DFT results

## GaP(1 1 0) surface, 11.5 Å thin film
r2SCAN results
CBM depth below vacuum: 4.2 eV
observed: electron affinity = 3.74 eV ((110) face, photoemission ionisation energy less the band gap)

## γ-CuI(1 1 0) surface, 10.5 Å thin film
optB88-vdW results
CBM depth below vacuum: 3.2 eV
observed: CuI (F-43m): electron affinity = 2.1 eV

## KAgSb2S4 in C2, (100) surface, 6.8 Å film
PBE+D4 results
CBM depth below vacuum: 3.2 eV

## As2GaIn2Sb(11-20) surface in P3m1, #156, 4.4 Å thin film
LDA results
CBM depth below vacuum: 4.0 eV